{"compound": "Nd2ScSi2", "space_group": "P4/mbm", "system": "(221) surface", "method": "DFT-r2SCAN", "work function Φ [eV]": 3.2}
{"compound": "GaO4V2", "space_group": "I41/amd", "method": "DFT-r2SCAN", "G [GPa]": 76, "Young's modulus E [GPa]": 203}
{"compound": "CoNiV6", "space_group": "Pm-3", "method": "RPA on RPBE's orbitals, for r2SCAN's lowest face", "surface energy in the random phase approximation [J/m²]": 3.09}
{"compound": "NiPd15B8", "space_group": "Cm", "method": "DFT-r2SCAN", "ΔEf [eV atom⁻¹]": -0.3}
{"compound": "L21 AlMnRh2", "method": "DFT-r2SCAN", "volumetric mass density [g/cm³]": 8.79, "formation energy with respect to competing phases [meV per atom]": -13, "E_coh per atom [eV atom⁻¹]": 5.27, "density of states at the Fermi energy [per eV per atom]": 0.47}
{"compound": "MoTiZr", "space_group": "Imma", "method": "DFT-r2SCAN", "calculated bandgap energy [eV]": 0.0}
{"compound": "As32Be15InSi16", "space_group": "I-4", "method": "DFT-r2SCAN", "magnetic moment [μB per atom]": 0.0}
{"compound": "Al4GeO8", "space_group": "C2/m", "system": "nickel interstitial", "method": "r2SCAN, against HSE06's band edges", "position of the defect's donor level below E_CBM [eV]": 0.74, "defect acceptor level above the valence band edge [eV]": 5.22, "distance of the deepest charge transition level from the closer band edge [eV]": 2.62}
{"compound": "Cr2Na2O7", "space_group": "P-1", "method": "DFT-HSE06", "calculated bandgap energy [eV]": 4.0}
{"compound": "Al8NSb7", "space_group": "F-43m", "method": "r2SCAN+rVV10", "calculated bandgap energy [eV]": 0.0}
{"compound": "KZn(HPO4)(H2PO4)·H2O", "space_group": "P-1", "method": "r2SCAN+rVV10", "ΔEf [eV atom⁻¹]": -1.8}
{"compound": "In3Nd2Rh4", "space_group": "C2/m", "method": "DFT-r2SCAN", "G [GPa]": 32, "Young's modulus E [GPa]": 89}
{"compound": "Ga2GeS", "space_group": "I-42d", "method": "DFT-r2SCAN", "highest hole effective mass in any crystal direction [m0]": 0.78, "separation ΔE between the top valence band and the next lower band at the hole band edge [eV]": 0.10, "minimum VB1–VB2 splitting over states near the VBM [eV]": 0.01, "depth of the highest opposite-spin valence state below the valence band maximum [eV]": 0.00}
{"compound": "Al4Co3", "space_group": "R-3m", "method": "DFT-r2SCAN", "calculated bandgap energy [eV]": 0.0}
{"compound": "Cu2GaBO4", "space_group": "I-4", "method": "HSEsol", "calculated bandgap energy [eV]": 1.6}
{"compound": "alpha-NaFeO2-type SrHfN2", "space_group": "R-3m", "method": "DFT-HSE06", "calculated smallest direct band-gap energy Eg,dir [eV]": 1.86, "calculated band gap including spin-orbit coupling [eV]": 1.13}
{"compound": "Ag4SnSe5", "space_group": "I4/m", "method": "r2SCAN+rVV10", "bulk modulus B0 [GPa]": 71}
{"compound": "(021) Bi2Ca surface", "space_group": "Cmcm", "method": "r2SCAN+rVV10", "specific surface energy [J/m²]": 0.6}
{"compound": "(210) CaMo2O4 surface", "space_group": "Fd-3m", "method": "r2SCAN+U+rVV10", "specific surface energy [J/m²]": 1.8}
{"compound": "BiOS", "space_group": "I4/mmm", "method": "r2SCAN+rVV10", "volume [Å³ per atom]": 19}
{"compound": "BaCu2GeS4", "space_group": "P3121", "method": "DFT-HSE06", "calculated smallest direct band-gap energy Eg,dir [eV]": 2.45, "experimental value": "band gap 2.49 eV (UV-vis diffuse reflectance)"}
{"compound": "Sr2CaP2", "space_group": "Cmc21", "method": "DFT-r2SCAN", "magnetic moment [μB per atom]": 0.0}
{"compound": "Al17N3O21", "space_group": "P1", "system": "beryllium substituting for aluminum", "method": "r2SCAN, against HSE06's band edges", "distance of the deepest charge transition level from the closer band edge [eV]": 2.39, "defect acceptor level above the valence band edge [eV]": 2.39, "classical barrier for nonradiative carrier capture [eV]": 0.65, "acceptor-related emission peak energy [eV]": 1.98}
{"compound": "BaPbGeO4", "space_group": "P212121", "system": "(011) surface", "method": "DFT-r2SCAN", "specific surface energy [J/m²]": 0.6}